Simulation summary

Compound; Symmetry; Case; Method; Result; lab value
Ni4TiSiO8; F-43m; -; GGA-PBE; max. atomic spin moment ms 1.560 Bohr magnetons; -
Bi2 Se1 Te2; R3m; nanosheet, 1 ML; DFT-LDA; calculated Eg 1.0 eV; bulk Bi2 Se1 Te2 (kawazulite, rhombohedral tetradymite-type, R-3m): band gap = 0.3 eV (single crystal, 295 K, infrared reflectance with Kramers-Kronig analysis)
Cr1 Cs1 F4; P-62m; -; GGA-PBE; max. atomic spin moment ms 2.717 Bohr magnetons; -
L21 Ni2MnSn(110); -; t_film = 8.4 Å; GGA-PBEsol; E_vac − EF 4.5 eV; -